First-principles data

Calculations on GeHf2C2Sn (space group P3m1) with DFT (PBEsol) yield a DOS near E_F (about ±0.2 eV) of 0.325 states/eV per atom. Calculations on Zn3SO2 (space group Cmc21) (+0.5% biaxial strain in the (001) plane) with DFT (PBE) yield a longest center-to-vertex distance in the Zn coordination polyhedron of 2.028 Å and an out-of-plane strain ε_⊥ for the (001) orientation of -0.409 %. With r2SCAN+rVV10, we obtain for cerussite (PbCO3) (space group Pnma) (-1% biaxial strain in the (001) plane) a V/N of 12.8 Å^3/atom. Experimentally, unstrained PbCO3 (Pnma) has a volume of 13.54 Å³/atom (diffraction). Calculations on Li5HfP3 (space group C2/c) (-2.4% biaxial strain in the (001) plane) with DFT (PBE) yield a V/N of 17.2 Å^3/atom. Calculations on Ba10InAl10Sn (space group Pmm2) with MACE-MPA-0 (machine-learned potential) yield an isotropic shear modulus μ (Hill approximation) of 18.46 GPa, a VRH Young's modulus of 45.98 GPa, a VRH Poisson's ratio of 0.246, a speed of sound (longitudinal, polycrystalline) of 3.554 km s⁻¹, an isotropic aggregate V_S of 2.064 km s⁻¹ and a θ_D^el of 213.2 K. With DFT (PBE), we obtain for Sn2SSe (space group Pmn21) (remark: doubtful: it includes the strain energy of another functional's geometry) a ΔH_f of -0.43 eV atom⁻¹. With DFT (PBE), we obtain for ScGaAlN3 (space group P3m1) a directionally averaged hole effective mass (harmonic mean) of 0.682 m_e. With DFT (PBE), we obtain for a sheet of NbWTe4 (+0.75% uniaxial strain in its plane, at right angles to a shortest lattice vector) a work function of 4.91 eV. With DFT (PBEsol), we obtain for HfZrO4 (space group P-4m2) (+1.6% biaxial strain in the (001) plane, other dimensions held) a strain energy of 9.937 meV per atom and an average of the two in-plane principal stresses (tension taken as positive) of 9.278 GPa. With PET-OMAD-S (machine-learned potential), we obtain for SrHf5 (space group P2/m) a bulk elastic modulus of 64 GPa. Calculations on Hf2ZrTiO8 (space group Cmm2) with DFT (PBE) yield a directionally averaged hole effective mass (harmonic mean) of 2.149 m_e. Calculations on rock-salt HfC (space group Fm-3m) (+1.12% shear strain between [001] and [110]) with vdW-DF-cx yield a DOS near E_F (about ±0.2 eV) of 0.142 states/eV per atom, a strain energy of 0.836 meV per atom and a shear stress τ of 1.956 GPa. With DFT (PBE), we obtain for NbW2Mo2 (space group Cm) (+3.6% biaxial strain in the (001) plane) a DOS near E_F (about ±0.2 eV) of 0.485 states/eV per atom, a strain energy of 50.44 meV per atom and an average of the two in-plane principal stresses (tension taken as positive) of 13.58 GPa. With B3LYP, we obtain for TiCrI6 (space group R3) a net spin moment of 0.50 Bohr magnetons per atom. Calculations on Cr2MnB2 (space group P4/mbm) with MACE-MPA-0 (machine-learned potential) (remark: not the ground state; without LO-TO splitting) yield a highest phonon wavenumber at q = 0 (without LO–TO splitting) of 719 cm⁻¹. With DFT (PBE), we obtain for SnGe3Si8 (space group P3m1) (+2% uniaxial strain along [0001], other dimensions held) an average nearest-neighbor distance of 2.430 Å, a shortest Sn nearest-neighbour distance of 2.533 Å and a longest center-to-vertex distance in the Sn coordination polyhedron of 2.652 Å. Calculations on AgTlTe (space group Pnma) (+1.6% biaxial strain in the (001) plane) with PET-OMAD-S (machine-learned potential) yield a V/N of 26.9 Å^3/atom. Measurements on unstrained AgTlTe (Pnma) find a volume of 27.63 Å³/atom (diffraction). Calculations on Ge11Si (space group Cm) with r2SCAN meta-GGA yield a ΔH_f of 0.01 eV atom⁻¹. Calculations on γ-TiH (space group P4_2/mmc) with DFT (PBEsol) yield a V/N of 9.7 Å^3/atom. Calculations on Cs4HfGeCl12 (space group R-3m) with DFT (PBE) (remark: doubtful) yield a directionally averaged hole effective mass (harmonic mean) of 3.075 m_e. Calculations on NaSb (space group F-43m) with PBE+D3 yield a DOS near E_F (about ±0.2 eV) of 1.818 states/eV per atom and an average Fermi velocity of 3.261 10⁵ m/s. Calculations on Ge2InSbTe5 (space group Cm) (+1.5% biaxial strain in the (100) plane) with DFT (PBE) yield a V/N of 33.5 Å^3/atom. Calculations on Ca2TiSnO6 (space group Pmm2) with HSE06 hybrid DFT yield a computed VBM–CBM gap of 4.42 eV. With DFT (PBE), we obtain for a sheet of NbMoS3Se (-1.5% uniaxial strain along a shortest lattice vector) (remark: doubtful) a work function of 5.96 eV.